Computed values

1. VS2, sheet: GGA-PBE (remark: doubtful) density of states N(E) averaged over approximately E_F ± 0.2 eV 0.591 states/eV per atom
2. AlCuO₆Ti₂ in R3, -1.5% biaxial strain in the (0001) plane: rigid-ion Morse (force field) strain energy 6.289 meV per atom, average in-plane normal stress (+ tensile, − compressive) -7.258 GPa
3. L12 FeNi₃ in Pm3̄m: GGA-PBE net magnetic moment μ 1.18 μ_B/atom [expt.: saturation moment per atom = 1.183 μB (magnetic induction)]
4. MoN₂Ti₃ in Imm2, +1.5% uniaxial strain along [001]: GGA-PBEsol density of states N(E) averaged over approximately E_F ± 0.2 eV 0.693 states/eV per atom, strain energy 1.769 meV per atom, uniaxial normal stress (compression negative) 3.307 GPa
5. FeNi₄Se₈Y in F4̄3m: GGA-PBE lattice parameter a 10.51 angstrom, volumetric mass density 5.782 g/cc, mean NN distance 2.471 angstrom, shortest Fe–neighbor distance in the first coordination shell 2.465 angstrom, maximum first-shell bond length around iron 2.465 angstrom
6. rock-salt zirconium mononitride, -0.75% biaxial strain in the (001) plane: AM05 frequency of the lowest Γ-point optical mode (negative values denote imaginary frequencies) 493.4 cm^-1
7. O₆SnSr₂Ti in I4/m, -0.5% biaxial strain in the (001) plane: GGA-PBEsol volume per atom 12.4 Å^3/atom
8. BaO₆SrZr₂ in Amm2, +0.8% biaxial strain in the (100) plane: HSE06@PBE calculated energy gap 5.09 eV
9. elemental silver (Ag) in Im3̄m: revPBE volume per atom 18.7 Å^3/atom [expt.: Ag (Fm-3m): volume = 17.05 Å³/atom (293 K, diffraction)]
10. Mn₄Ni₃O₁₂Y in Im3̄: PBE+U lattice parameter a 7.370 angstrom
11. AlAs₃Ga₂ in P3m1, on the lattice of Ga2AlP3: GGA-PBEsol electron effective mass 0.31 m_e
12. Al₃AsPSb in P3m1: GGA-PBE aggregate shear-wave velocity V_S 3.268 km/s, elastic Debye temperature θ_D 371.2 K
13. Hg₃Zr in Pm3̄m: PET-OMat-S (machine-learned potential) volume per atom 22.1 Å^3/atom [expt.: volume = 20.79 Å³/atom (diffraction)]
14. Ga₂Li₃ in R3̄m: r²SCAN density of states N(E) averaged over approximately E_F ± 0.2 eV 0.174 states/eV per atom
15. A15 V3Si in Pm-3n, +1% biaxial strain in the (111) plane: r²SCAN density of states N(E) averaged over approximately E_F ± 0.2 eV 1.404 states/eV per atom, strain energy 1.949 meV per atom, average in-plane normal stress (+ tensile, − compressive) 2.672 GPa
16. LaTeCl in P63mc: PET-MAD-S 1.6+D3(BJ) (machine-learned potential) elastic stiffness constant C44 19.86 GPa, Poisson's ratio (Hill) 0.323